Simulation summary

| crystal | space group | case | experiment | method | remark | result |
|---|---|---|---|---|---|---|
| orthorhombic MoW2Si6 | #21 | neutral W antisite on the Mo site, relative to the pure elements, supercell of 36 atoms | - | LDA | doubtful: it includes the strain energy of another functional's geometry | defect formation enthalpy ΔHf 0.57 eV |
| triclinic RbKH2In2B2P4O18 | #1 | - | - | PBE | - | mixing enthalpy with respect to P-1 KHInBP2O9 and P-1 RbHInBP2O9 0.468 meV/atom |
| cubic Te | #221 | - | Te (P3221): transverse speed of sound 1.41 km/s (polycrystal, 98% dense, ultrasonic pulse-echo); Te (hexagonal, P3121): Poisson's ratio 0.33, longitudinal speed of sound 2610 m/s (293 K); Te (trigonal, P3121): Debye temperature 153 K | optB88-vdW | - | Poisson's ratio (Voigt–Reuss–Hill average) 0.384; longitudinal wave velocity of the polycrystalline aggregate 3.392 km s⁻¹; vt (polycrystal) 1.473 km s⁻¹; Debye temperature derived from elastic moduli 153.5 K |
| B3 ZnO | - | - | ZnO (P63mc): volume 11.80 Å³/atom (diffraction) | LDA | - | volume 11.5 Å3/atom |